{"compound": "ordered Hf0.75Zr0.25O2", "space_group": "I-42m, no. 121", "system": "point defect Sc(Hf) (site 2 of 2), 1/12 substitution", "method": "r²SCAN", "calculated max. energy gap near E_F [eV]": 5.008, "calculated E_LUMO − E_HOMO [eV]": 0.000}
{"compound": "Bi2Si3O9", "space_group": "P63/m, no. 176", "system": "point defect Sr(Bi), 1/4 substitution", "method": "HSE06", "calculated max. energy gap near E_F [eV]": 3.840, "calculated E_LUMO − E_HOMO [eV]": 1.077, "net magnetic moment of the simulation cell (spin only) [Bohr magnetons]": 1, "maximum local spin moment [Bohr magnetons]": 0.163}
{"compound": "ZnO2", "space_group": "Pa-3, no. 205", "system": "point defect Mg(Zn), 12.5% Mg-doped", "method": "LDA", "calculated max. energy gap near E_F [eV]": 2.340, "calculated E_LUMO − E_HOMO [eV]": 2.340, "experimental value": "ZnO2 (Pa-3): band gap 4.6 eV (nanostructure, optical absorption)"}
{"compound": "1T-PtS2", "system": "point defect Hf(Pt), 1/9 substitution", "method": "evGW0@PBEsol", "calculated max. energy gap near E_F [eV]": 1.527, "calculated E_LUMO − E_HOMO [eV]": 1.527, "experimental value": "undoped PtS2 (P-3m1): band gap 0.95 eV (layer-type structure)"}
{"compound": "Zn5CdTe6", "space_group": "P3m1, no. 156", "system": "neutral point defect V(Zn) (site 5 of 5), 36 atoms/cell", "method": "HSE06", "remark": "doubtful: the run may have ended in a false, metastable or unconverged electronic or spin state", "calculated max. energy gap near E_F [eV]": 1.586}
{"compound": "Mg2Cd2SeTe3", "space_group": "C2", "system": "As substituting for Te (site 2 of 3), 1 in 12", "method": "r²SCAN", "calculated max. energy gap near E_F [eV]": 1.193, "calculated E_LUMO − E_HOMO [eV]": 0.222}
{"compound": "Na3CoO2", "space_group": "P42/mnm", "system": "Li substituting for Na (11-fold site), 1 in 24", "method": "GW (G0W0@r2SCAN)", "calculated max. energy gap near E_F [eV]": 1.513, "calculated E_LUMO − E_HOMO [eV]": 1.513}
{"compound": "LiThNSe", "space_group": "R-3m", "system": "Na substituting for Li, 1 in 8", "method": "HSE06", "calculated max. energy gap near E_F [eV]": 2.773, "calculated E_LUMO − E_HOMO [eV]": 2.773}